Computed values

[MACE-MPA-0 (machine-learned potential)] ZrWSi4 (F222) (remark: without LO-TO splitting): highest-frequency Γ mode without LO–TO splitting = 375 cm⁻¹
[PBE+D3(BJ)] ordered Hf₀.₅Zr₀.₅S₂ (P-3m1): static dielectric constant = 34.0
[GW (G₀W₀@PBE)] ordered Mg₀.₂₅Zn₀.₇₅O (Amm2): calculated band gap = 2.64 eV [measured: Mg0.25Zn0.75O (alloy, P63mc): band gap 3.83 eV (film, optical absorption)]
[DFT-PBEsol] CdMgSSe (Pmm2): elastic Debye temperature θ_D = 228.2 K
[DFT-PBEsol] cubic perovskite lanthanum scandium oxide: E_form = -3.44 eV atom⁻¹
[rigid-ion Morse (force field)] orthorhombic perovskite barium titanium oxide, -1% biaxial strain in the (001) plane (remark: doubtful): V/N = 12.6 A^3/atom [measured: unstrained BaTiO3 (Amm2): volume 12.87 Å³/atom (diffraction)]
[PBE+D3] Ag4Cu5Sn2Sb (Cm) (remark: doubtful: it includes the strain energy of another functional's geometry): E_form = 0.05 eV atom⁻¹
[PET-OMat-S (machine-learned potential)] ordered Ge₁.₅Si₁.₅N₄ (R3), +3% shear strain between [0001] and [11-20]: strain-induced change in total energy = 3.287 meV atom⁻¹, shear stress τ = 3.251 GPa
[DFT (LDA)] WTiO₄ (Cmmm) (remark: doubtful: it includes the strain energy of another functional's geometry): E_form = -2.80 eV atom⁻¹
[PET-OMat-S (machine-learned potential)] cubic cadmium(II) sulfide (F-43m): E_form = -0.65 eV atom⁻¹ [measured: formation enthalpy -147.6 kJ/mol (powder, 298 K, oxide melt drop solution calorimetry)]
[DFT (r2SCAN)] ordered Cd₀.₈Hg₀.₂Se (P3m1), P3m1 order with 10% unlike pairs: calculated density = 5.966 g/cm3, average nearest-neighbor distance = 2.662 Å, lattice parameter a = 4.351 Å, c-axis lattice parameter = 35.48 Å
[DFT-PBEsol] Ti3AlN4 (Pm-3m), on the lattice of Sc3AlN4: average nearest-neighbor distance = 2.197 Å, average distance from the Ti site to its 6 nearest neighbors = 2.197 Å
[SevenNet-0 (machine-learned potential)] sodium lanthanum titanate (Fm-3m): speed of sound (longitudinal, polycrystalline) = 7.797 km s⁻¹, polycrystalline transverse sound velocity = 4.339 km s⁻¹, elastic Debye temperature θ_D = 630.4 K
[optB88-vdW] Ba₂ZrTiO₆ (P4/mmm) (remark: doubtful): average electron effective mass = 0.71 m₀
[DFT-PBEsol] NaLiCu₂Se₂ (P4mm), -3% uniaxial strain along [001]: min. optical phonon freq. at Γ (imag. as negative) = 59.57 cm⁻¹
[PBE+U] AuMnF4 (I4/mcm): net spin moment = 0.67 Bohr magnetons per atom
[DFT (r2SCAN)] Ga₃AlSb₂As₂ (Pmm2), +1% biaxial strain in the (100) plane: calculated band gap = 0.42 eV
[DFT-PBE] BaMn9Sn4 (I4/mcm): E_form = 0.10 eV atom⁻¹
[DFT-PBEsol] WRu₃O₈ (Pmmm), -0.5% biaxial strain in the (001) plane: V/N = 10.5 A^3/atom
[optB88-vdW] W3ReS2Se6 (P3m1): calculated band gap = 0.00 eV
[rVV10] ordered Sn₁.₅Si₀.₅C (P3m1), +2.4% biaxial strain in the (0001) plane, other dimensions held: density of states within about 0.2 eV of the Fermi energy = 0.311 states/eV per atom, strain-induced change in total energy = 13.41 meV atom⁻¹, mean in-plane stress (negative in compression) = 4.237 GPa
[DFT-PBEsol] SnBi₅ (P-62m) (remark: doubtful: the k-mesh, or the interpolation on it, may be too coarse): lattice parameter a = 6.069 Å, c-axis lattice parameter = 5.562 Å
[r2SCAN+rVV10] 1T-tantalum(IV) selenide, -0.75% biaxial strain in the (0001) plane: min. optical phonon freq. at Γ (imag. as negative) = 150.2 cm⁻¹
[revPBE] AlN (P63/mmc), started as NiAs type (remark: doubtful: it includes the strain energy of another functional's geometry): energy difference ΔE with respect to the wurtzite phase = 338.9 meV atom⁻¹
[PET-OMat-S (machine-learned potential)] Ni₂CN (P4/mmm), on the lattice of V2CN (remark: without LO-TO splitting): highest-frequency Γ mode without LO–TO splitting = 190 cm⁻¹
[HSE06@PBE] HfSiC₂ (P3m1), +1% uniaxial strain along [0001]: calculated band gap = 1.82 eV
[DFT-PBE] HgGeAsBi (R3m): density of states within about 0.2 eV of the Fermi energy = 0.568 states/eV per atom, average v_F = 3.442 10⁵ m/s
[PBE+D3(BJ)] TaMoS₄ (P-6m2): V/N = 18.0 A^3/atom
[DFT (r2SCAN)] In6Ga2Te7S (Amm2), +1% uniaxial strain along [100]: maximum distance from S to its first-shell neighbors = 2.500 Å, strain averaged over the two transverse directions = -0.261 %
[DFT-PBE] Hf₂Ti₂CN₃ (Cm): E_form = -1.56 eV atom⁻¹
[r2SCAN+D3(BJ)] AuCdSn₂ (P-6m2), P-6m2 order with 75% unlike pairs (remark: doubtful: it includes the strain energy of another functional's geometry): ΔE relative to the P-6m2 ordered structure (50% unlike pairs) = -26.10 meV atom⁻¹
[optB88-vdW] ordered InSe₀.₇₅S₀.₂₅ (P3m1): V/N = 30.2 A^3/atom